First-principles data

Crystal	Space group	System	Method	Remark	Result	experiment
demicheleite-(I) (BiSI)	Pnma	-4.5% uniaxial deformation along [100]	PET-OMAD-S+D3(BJ) (machine-learned potential)	doubtful: it relaxed to a cell whose proportions differ from the given one's by over 8%	volume 27 Å^3/atom	unstrained BiSI (Pnma): volume 29.62 Å³/atom (diffraction)
GeSi2N4	Pm	-2.25% (010) biaxial strain	HSE06@PBE	-	computed minimum direct band gap 5.326 eV	-
V4GaTe8	F-43m	-	HSE06	-	net magnetization 0.5 μ_B/atom	-
PdNi3Si4	Pm	-	GFN1-xTB (tight binding)	doubtful: it relaxed to a cell whose proportions differ from the given one's by over 8%	lowest optical phonon frequency at Γ (imaginary shown as negative) 70.26 cm⁻¹	-
GeSb2Te4	-	sheet, -1% biaxial strain in its plane	PET-OMat-S (machine-learned potential)	-	elastic strain energy 1.058 meV/atom; mean in-plane 2D stress (positive = tensile) -0.717 N/m	-
SrMn2Si2O8	P1	-	r2SCAN	-	net magnetization 0.6 μ_B/atom	-
WMoTeSe3	P1	+2% [001] uniaxial strain, lateral dimensions fixed	HSE06@PBE	-	computed E_gap 1.2 eV	-
ordered W0.5Mo0.5Se2	P-6m2	-	HSE06@PBE	-	computed E_gap 1.3 eV	W0.5Mo0.5Se2 (monolayer, P63/mmc): optical gap 1.57 eV (monolayer, 300 K, photoluminescence)